DFT results

Calculations on tetragonal Ga<sub>5</sub>Al<sub>2</sub>PAs<sub>6</sub> (space group I-4m2) with r²SCAN yield a lattice parameter a of 3.991 Å and a c lattice constant of 39.44 Å.

Calculations on orthorhombic SrScPO (space group Pmc2<sub>1</sub>) with r²SCAN yield a lattice parameter a of 4.508 Å, a lattice constant b of 6.888 Å and a c lattice constant of 6.120 Å.

As measured, IrAl3 (P63/mmc) has c = 7.756 Å (Na3As type). Calculations on hexagonal IrAl<sub>3</sub> (space group P6<sub>3</sub>/mmc) with GGA-PBEsol yield a lattice parameter a of 4.268 Å and a c lattice constant of 7.736 Å.

Calculations on trigonal ordered ZnS<sub>0.5</sub>Te<sub>0.5</sub> (space group P3m1) with GGA-PBEsol yield a lattice parameter a of 4.040 Å and a c lattice constant of 26.52 Å.

With GGA-PBEsol, we obtain for a (001) thin film of Au<sub>3</sub>Ag<sub>6</sub>In<sub>2</sub> (thickness t ≈ 10 Å (ordered-cell indices)) a lattice parameter a of 4.188 Å, a lattice constant b of 9.051 Å, a mean nearest-neighbour distance of 2.795 Å and a z<sub>max</sub> − z<sub>min</sub> of the atomic positions of 8.860 Å.

Calculations on orthorhombic MgZn<sub>2</sub>O<sub>3</sub> (space group Fmmm) with r²SCAN yield a lattice parameter a of 4.255 Å, a lattice constant b of 4.257 Å, a c lattice constant of 12.74 Å, a crystal density of 5.845 g/cm³, a mean nearest-neighbour distance of 2.116 Å and an average nearest-neighbor distance around Mg (CN = 6) of 2.120 Å.

Calculations on orthorhombic MgTe (space group Imm2) (+0.5% biaxial strain in the (110) plane) with GGA-PBEsol yield a lattice parameter a of 4.532 Å, a lattice constant b of 4.577 Å and a c lattice constant of 6.473 Å.

With GGA-PBEsol, we obtain for a (010) thin film of Al<sub>2</sub>BAs<sub>3</sub> (thickness t ≈ 11 Å (ordered-cell indices)) a lattice parameter a of 3.757 Å, a lattice constant b of 5.468 Å, a mean nearest-neighbour distance of 2.225 Å and a z<sub>max</sub> − z<sub>min</sub> of the atomic positions of 9.619 Å.

Calculations on Cr substituting for V in Nb2V2C3 (space group C2/m) (10% Cr) with r²SCAN yield a lattice parameter a of 10.38 Å, a lattice constant b of 3.071 Å, a c lattice constant of 5.213 Å, an avg. dopant–NN distance (4 neighbors) of 1.986 Å and a relative change in volume per atom of -0.336 %.

Calculations on Ru7Ge2Si5 (space group P4/mmm) with r²SCAN yield a lattice parameter a of 2.938 Å and a c lattice constant of 20.65 Å.

With r²SCAN, we obtain for Sn at the In position (SnIn) (next to 1 In and 3 S) in monoclinic In<sub>3</sub>GaTeS<sub>3</sub> (space group Pm) (doped with 8.33% tin) a lattice parameter a of 4.579 Å, a lattice constant b of 4.017 Å, a c lattice constant of 10.96 Å, an avg. dopant–NN distance (4 neighbors) of 2.611 Å and a relative change in volume per atom of -3.679 %.

Calculations on monoclinic Ta<sub>3</sub>Si<sub>5</sub>C<sub>8</sub> (space group Pm) with r²SCAN yield a lattice parameter a of 5.701 Å, a lattice constant b of 3.177 Å and a c lattice constant of 10.46 Å.

Experiment gives KNbO3 (Amm2) a = 3.971, b = 5.697, c = 5.72 Å (diffraction, on the paper's own axes). With HSE06, we obtain for orthorhombic KNbO<sub>3</sub> a lattice parameter a of 3.944 Å, a lattice constant b of 5.719 Å and a c lattice constant of 5.753 Å.

With GGA-PBEsol, we obtain for Mg at the Si position (MgSi) (site 5 of 6) in triclinic Si<sub>3</sub>C (space group P-1) (substituted fraction x = 1/24) a lattice parameter a of 3.429 Å, a lattice constant b of 6.156 Å, a c lattice constant of 11.46 Å, an avg. dopant–NN distance (4 neighbors) of 2.454 Å and a relative change in volume per atom of 1.025 %.

With r²SCAN, we obtain for Sr substituting for Ba (6-fold site) in Ba3MoO6 (space group C2/m) (1 in 12) a lattice parameter a of 10.49 Å, a lattice constant b of 6.087 Å, a c lattice constant of 6.263 Å, an avg. dopant–NN distance (6 neighbors) of 2.472 Å and a relative change in volume per atom of -1.653 %.

Calculations on trigonal MgZn<sub>5</sub>Se<sub>2</sub>Te<sub>4</sub> (space group P3m1) with r²SCAN yield a lattice parameter a of 4.247 Å and a c lattice constant of 21.03 Å.